PBEsol gives FePtAuCu (I-4m2) a formation energy of 0.0 eV/atom.
r²SCAN gives Zr2Cu2SnSiP2 (P-4m2) a formation energy of -0.7 eV/atom.
PET-OMat-S (machine-learned potential) predicts that HfZrCu2Sn4 (P4mm) has a formation energy of -0.3 eV/atom.
r²SCAN gives Mo4AlRuN2 (P-6m2) (superlattice with a 2 + 2 repeat) a formation energy of -0.3 eV/atom.
HSE06 predicts that HfSc2Cu (P4/mmm) (remark: doubtful: it includes the strain energy of another functional's geometry) has a formation energy of -0.1 eV/atom.
PET-OMat-S (machine-learned potential) predicts that Sc3InSe3S3 (R3) (superlattice with a 2 + 2 repeat) has a formation energy of -1.4 eV/atom.
MS-B86bl predicts that Ta2WAl (P4/mmm) (remark: doubtful: it includes the strain energy of another functional's geometry) has a formation energy of -0.1 eV/atom.
r2SCAN-L predicts that TiFe2Al (P4/mmm) (remark: doubtful: it includes the strain energy of another functional's geometry) has a formation energy of -0.4 eV/atom.
LDA predicts that AgHfZrPd (P4mm) (remark: doubtful: it includes the strain energy of another functional's geometry) has a formation energy of -0.4 eV/atom.
r²SCAN gives PdPt2NiSiGe (P3m1) (superlattice with a 1 + 1 repeat) a formation energy of -0.5 eV/atom.
LDA gives NiAgIn4 (P4/mbm) (superlattice with a 2 + 2 repeat) (remark: doubtful: it includes the strain energy of another functional's geometry) a formation energy of -0.1 eV/atom.
PBEsol predicts that AlGaS2Te (Imm2) (superlattice with a 1 + 1 repeat) has a formation energy of -0.7 eV/atom.
SOGGA gives TaPd3 (Pmmn) a formation energy of -0.5 eV/atom. Experimentally, TaPd3 (I4/mmm) has a formation enthalpy of -144.4 kJ/mol (direct synthesis calorimetry at 1473 K).
optB88-vdW gives CaCu2Sn2 (C2/m) (remark: doubtful: it includes the strain energy of another functional's geometry) a formation energy of -0.3 eV/atom.
PBEsol predicts that Nb2V2PdIn (Cmmm) (superlattice with a 1 + 1 repeat) has a formation energy of -0.1 eV/atom.
rSCAN gives InBAl4P2Sb4 (Pmm2) (1 + 1 superlattice) (remark: doubtful: it includes the strain energy of another functional's geometry) a formation energy of -0.1 eV/atom.
PBEsol+D3(BJ) predicts that LaAlTe2 (Pm) (remark: doubtful: it includes the strain energy of another functional's geometry) has a formation energy of -1.0 eV/atom.
LAK gives CdZr3 (I4/mmm) (remark: doubtful: it includes the strain energy of another functional's geometry) a formation energy of 0.0 eV/atom.
PET-OMat-S (machine-learned potential) gives RuCoCuGa (P4mm) a formation energy of 0.1 eV/atom.
SOGGA predicts that BaMgBiH (P4/nmm) has a formation energy of -0.6 eV/atom.
HSE06 gives Mg2Cd2Hg2S4TeSe (Cm) (2 + 2 superlattice) a formation energy of -0.8 eV/atom.
LDA gives In2GaAlSb2As2 (Cm) (superlattice with a 4 + 4 repeat) a formation energy of -0.2 eV/atom.
PET-OMat-S (machine-learned potential) predicts that TaCoNiAl (R-3m) (2 + 2 superlattice) has a formation energy of -0.4 eV/atom.
OFR2 gives CoNiIr4Si4 (P-3m1) (superlattice with a 2 + 2 repeat) a formation energy of -0.6 eV/atom.
r²SCAN gives ScNi4Zn (F-43m) a formation energy of -0.4 eV/atom.
PBEsol gives CoCu2Ni2 (I4mm) a formation energy of 0.1 eV/atom.
PET-OMAD-S (machine-learned potential) gives Al2SnBi2 (I4/mmm) a formation energy of 0.2 eV/atom.
HSE06 predicts that Sr2MgZnN (P4/mmm) has a formation energy of -0.3 eV/atom.
revTPSS predicts that Au2In2Bi (P-3m1) (remark: doubtful: it includes the strain energy of another functional's geometry) has a formation energy of -0.1 eV/atom.
SevenNet-0 (machine-learned potential) predicts that Ti2CO (P4/mmm) has a formation energy of -1.7 eV/atom.
PET-OMAD-S (machine-learned potential) gives W2B (I4/mcm) a formation energy of -0.3 eV/atom. When it is measured, the formation enthalpy is -87 kJ/mol (single crystal).
MACE-MPA-0+D3(BJ) (machine-learned potential) gives GeSeS (P21/c) (superlattice with a 2 + 2 repeat) a formation energy of -0.3 eV/atom.